Calculated properties

HSE06+D3 run on SSeW (space group P-6m2, #187) finished: calculated least direct gap = 1.50 eV, calculated band gap with spin-orbit coupling = 1.14 eV, density = 9.17 g/cm³, energy above competing phases = 12 meV/atom [experiment: SSeW (P3m1): optical gap 1.89 eV (film, 1 layer, 4 K, reflectance contrast and photoluminescence); SSeW (alloy, P63/mmc): optical gap 1.77 eV (1 layer, micro-photoluminescence peak)]
hybrid DFT (HSE06) run on CdHgSe₂ (space group P-4m2, #115) finished: calculated least direct gap = 0.64 eV
hybrid DFT (HSE06) run on CoNbSn half-Heusler finished: calculated least direct gap = 1.68 eV, calculated band gap with spin-orbit coupling = 1.41 eV
PBE0 run on Sr2Br3F13 (space group P-1) finished: calculated least direct gap = 6.17 eV, calculated band gap with spin-orbit coupling = 6.13 eV, density = 2.99 g/cm³, energy above competing phases = 21 meV/atom
hybrid DFT (HSE06) run on Ce₂Nb₃S₁₂Ta₃ (space group R32, #155) finished: calculated least direct gap = 1.31 eV
hybrid DFT (HSE06) run on chalcopyrite BeSiAs2 (space group I-42d) finished: calculated least direct gap = 1.65 eV, density = 4.12 g/cm³
hybrid DFT (HSE06) run on Cd₄SeTe₃ (space group P-43m, #215) finished: calculated least direct gap = 1.44 eV
hybrid DFT (HSE06) run on zincblende AsB finished: calculated least direct gap = 4.12 eV, calculated band gap with spin-orbit coupling = 1.75 eV, density = 5.24 g/cm³, energy above competing phases = 14 meV/atom [experiment: smallest direct gap 4.12 eV (zinc blende, 300 K, spectroscopic ellipsometry), band gap 1.82 eV (zincblende), density 5.22 g/cm³]
hybrid DFT (HSE06) run on BiCuSe₄Sn₂ (space group R3m, #160) finished: calculated least direct gap = 0.23 eV
hybrid DFT (HSE06) run on Cu3In2AlO6 (space group C2/m) finished: calculated least direct gap = 2.18 eV, calculated band gap with spin-orbit coupling = 2.11 eV
hybrid DFT (HSE06) run on Al4Rh2O9 (space group C2/m) finished: calculated least direct gap = 3.96 eV, calculated band gap with spin-orbit coupling = 3.82 eV, density = 5.38 g/cm³, energy above competing phases = 26 meV/atom
hybrid DFT (HSE06) run on IrP₂ (space group P2₁/c, #14) finished: calculated least direct gap = 2.19 eV, density = 9.37 g/cm³, energy above competing phases = -133 meV/atom [experiment: density 9.325 g/cm³ (x-ray)]
hybrid DFT (HSE06) run on WAs2Te2 (space group R3m) finished: calculated least direct gap = 1.44 eV
hybrid DFT (HSE06) run on Be₄O₇Te (space group P6₃mc, #186) finished: calculated least direct gap = 4.65 eV
hybrid DFT (HSE06) run on MgNiO₇P₂ (space group P1, #1) finished: calculated least direct gap = 5.03 eV, density = 3.62 g/cm³, energy above competing phases = 19 meV/atom
hybrid DFT (HSE06) run on KCu3O2 (space group P-3m1) finished: calculated least direct gap = 2.85 eV